- Sn₂CdO₃ (#129), lattice fixed to that of Sn₂ZnO₃: rev-vdW-DF2 mean distance to the nearest neighbour 2.207 Å, mean distance from the Cd site to its 4 nearest neighbours 2.160 Å
- Ba₂TiMoO₆ (#225): PET-OMat-S (machine-learned potential) (remark: without LO-TO splitting) highest zone-center phonon frequency 722 cm-1
- β-MoSi2 (P6222): LDA volume 13.1 Å³/atom; vs experimental value: MoSi2 (I4/mmm): volume = 13.42 Å³/atom (diffraction)
- MgSnAs₂ (#160): PBE+D3(BJ) volume 27.4 Å³/atom